DFT results

Compound & Symmetry & Case & Functional & Remark & Result & expt. \\
\hline
Mg1 O1 Y3 & Pm$\bar{3}$m & - & r²SCAN & - & density of electronic states g(E) within roughly 0.2 eV on either side of the Fermi level 0.478 states/eV per atom & - \\
MgTa2O6 & P42/mnm & +0.8% uniaxial strain along [110] & HSE & - & calculated band gap 4.44 eV & MgTa2O6 (P42/mnm): optical gap 4.28 eV (at an unstated temperature, from the absorption edge in transmission, on a single crystal) \\
Co1 Pt1 Se4 & P2/m & -1.5% strain applied along the [010] axis & HSE & - & calculated band gap 0.00 eV & - \\
Fe1 In1 Rh2 & P4/mmm & - & vdW-DF2 & - & density of electronic states g(E) within roughly 0.2 eV on either side of the Fermi level 0.809 states/eV per atom; ⟨v$_F$⟩ 2.445 10⁵ m/s; spin polarisation near the Fermi level -63.99 %; highest spin magnetic moment among all atomic sites 3.215 μ_B & - \\
Ag1 Pd3 & Cmmm & - & r²SCAN & - & mean atomic volume 15.4 Å^3/atom & - \\
Al2 In1 N4 Sc1 & C2/m & ε$_{biax}$ = +0.8% in the (100) plane & r²SCAN & - & lowest ω$_{opt}$(Γ) (< 0 if imaginary) 166.7 cm⁻¹; lattice thermal conductivity (κ$_{xx}$ + κ$_{yy}$ + κ$_{zz}$)/3 at 300 K 11.39 W m-1 K-1; isotropic average of the lattice thermal conductivity tensor at 300 K in the absence of isotopic disorder 11.39 W m-1 K-1 & - \\
Ir1 Ti2 & I4/mcm & - & GAM & - & density of electronic states g(E) within roughly 0.2 eV on either side of the Fermi level 1.782 states/eV per atom & - \\
Au1 In2 Ti1 & P4/mmm & - & GGA-PBEsol & - & mean atomic volume 18.7 Å^3/atom & - \\
Cd1 F6 He2 Hf1 & Fm$\bar{3}$m & - & DFT-LDA & - & lowest ω$_{opt}$(Γ) (< 0 if imaginary) -38.85 cm⁻¹ & - \\
CdMgPtSb & F-43m & - & r²SCAN & - & heat of formation -0.11 eV atom⁻¹ & - \\
PdTa2S4Se2 & C2/m & - & r2SCAN+D3(BJ) & - & heat of formation -0.98 eV atom⁻¹ & - \\
Cd1 Mg1 S3 Se1 Zn2 & Cm & - & WC & doubtful: it includes the strain energy of another functional's geometry & heat of formation -0.87 eV atom⁻¹ & - \\